Simulation summary

Crystal & Symmetry & Case & Functional & Remark & Calculated E$_{gap}$ [eV] & observed \\
\hline
RbLiCd3O4 & Cm & +1% uniaxial strain along [010] & DD-r2SCANH & - & 2.9 & - \\
HfO$_{4}$Zn$_{2}$ & #227 & - & r2SCAN+rVV10 & - & 3.3 & - \\
Ba4PtP & P2/m & +1% biaxial strain in the (010) plane, other dimensions held & rSCAN & - & 0.0 & - \\
MoS$_{8}$SnW$_{2}$ & #156 & - & HSE06 & - & 0.5 & - \\
monoclinic Y2O3 & C2/m & +2.25% uniaxial strain along [100], other dimensions held & DD-RSH-CAM & - & 7.0 & unstrained Y2O3 (Ia-3): band gap 5.6 eV (approximate) \\
Be$_{2}$Hg$_{2}$Se$_{3}$Te & #160 & - & sX-LDA & - & 0.0 & - \\
Lu$_{4}$SSe$_{5}$ & #6 & - & TPSS & - & 1.6 & - \\
CsTaOCl4 & C2 & - & HSE06 & - & 4.4 & - \\
NiWO$_{4}$ (nickel tungstate) & #13 & - & PBEsol+DMFT & not the ground state & 3.1 & optical gap 3.0 eV (from a Tauc plot that assumes an indirect gap, at room temperature, by optical absorption, on a platelet of compacted powder) \\
WMoSi2 & P4mm & - & LDA & - & 0.0 & - \\
MgSeTe$_{2}$Zn$_{2}$ & #156 & +1.2% uniaxial strain along [0001] & r²SCAN & - & 1.0 & - \\
Mg$_{2}$Pt$_{3}$Sc & #123 & - & HSE06 & - & 0.0 & - \\